- Cs2Rb2BeAsP in R3m: r²SCAN+D4 V/N 40 Å³ per atom
- Li2In in Cmcm: DFT (PBEsol) lattice parameter a 4.685 Å, b lattice parameter 9.918 Å, c 4.661 Å, D_calc 3.947 g/cm³, mean nearest-neighbour distance 2.795 Å
- ZrNi2Si2 in I4/mmm: HSE12s V/N 13 Å³ per atom; vs observed: volume 13.61 Å³/atom (diffraction)
- L10 CoPt in P4/mmm: hybrid DFT (HSE06) N(E) within ~0.2 eV of EF 0.390 states/eV per atom, spin polarization near EF -44.31 %, maximum spin magnetic moment on a single atom 2.361 μ_B; vs observed: ordered moment 1.7 μB (for Co, on a powder)